Computed values

DFT-PBEsol gives antifluorite dilithium oxide (+1.2% equibiaxial strain in (001)) (remark: without LO-TO splitting) an ω_max(Γ) of 539 cm⁻¹. When unstrained Li2O (antifluorite, Fm-3m) is measured, the highest zone-centre phonon is 520 cm⁻¹ (powder, Raman spectroscopy). DFT-PBEsol gives zinc monoxide (-1.5% equibiaxial strain in (0001)) (remark: without LO-TO splitting) an ω_max(Γ) of 552 cm⁻¹. Experimentally, unstrained ZnO (P63mc) has a highest zone-centre phonon of 551.7 cm⁻¹ (single crystal, 10 K, inelastic neutron scattering). DFT-PBEsol gives intermetallic NiHf2 [No. 225] (remark: without LO-TO splitting) an ω_max(Γ) of 184 cm⁻¹. PET-OMat-S (machine-learned potential) predicts that magnesium lead sulfide (Mg3PbS4) [No. 221] (at the lattice parameters of Mg3CdS4) (remark: without LO-TO splitting) has an ω_max(Γ) of 301 cm⁻¹. MACE-MPA-0 (machine-learned potential) gives beryllium zinc telluride (BeZnTe2) [No. 156] (remark: without LO-TO splitting) an ω_max(Γ) of 462 cm⁻¹. MACE-MPA-0 (machine-learned potential) gives intermetallic CuFe [No. 166] (remark: without LO-TO splitting) an ω_max(Γ) of 245 cm⁻¹. PBE+D3(BJ) predicts that SbSBr [Pnma] (remark: without LO-TO splitting) has an ω_max(Γ) of 313 cm⁻¹. PET-OMat-S (machine-learned potential) gives titanium vanadium cobalt silicide (TiVCo2Si2) [No. 26] (remark: without LO-TO splitting) an ω_max(Γ) of 465 cm⁻¹. DFT-PBEsol predicts that wurtzite InP [P63mc] (remark: without LO-TO splitting) has an ω_max(Γ) of 326 cm⁻¹. In the lab, InP (zinc blende (B3), F-43m) shows a highest zone-centre phonon of 306.9 cm⁻¹ (confocal micro-Raman). DFT-PBE gives InAlNSb [P3m1] (remark: without LO-TO splitting) an ω_max(Γ) of 634 cm⁻¹. CHGNet 0.3.0 (machine-learned potential) predicts that bismuth oxytelluride [No. 139] (remark: without LO-TO splitting) has an ω_max(Γ) of 326 cm⁻¹. PET-MAD-S 1.6 (machine-learned potential) predicts that R8 elemental silicon [No. 148] (-1% equibiaxial strain in (0001)) (remark: without LO-TO splitting) has an ω_max(Γ) of 492 cm⁻¹. When unstrained Si (Fd-3m) is measured, the highest zone-centre phonon is 521 cm⁻¹ (at room temperature, by Raman spectroscopy). rigid-ion Morse (force field) predicts that ordered CaZr0.5Ti0.5O3 [No. 99] (remark: doubtful: it relaxed to a cell whose proportions differ from the given one's by over 8%; without LO-TO splitting) has an ω_max(Γ) of 1016 cm⁻¹. SevenNet-l3i5 (machine-learned potential) gives calcium zirconium tin oxide (Ca2ZrSnO6) [No. 25] (remark: without LO-TO splitting) an ω_max(Γ) of 742 cm⁻¹. MACE-MPA-0 (machine-learned potential) gives intermetallic NbMo7 [No. 12] (remark: without LO-TO splitting) an ω_max(Γ) of 258 cm⁻¹. MACE-MPA-0+D3(BJ) (machine-learned potential) predicts that TiSnS3Se [P3m1] (+2.4% biaxial strain in the (0001) plane, other dimensions held) (remark: without LO-TO splitting) has an ω_max(Γ) of 337 cm⁻¹.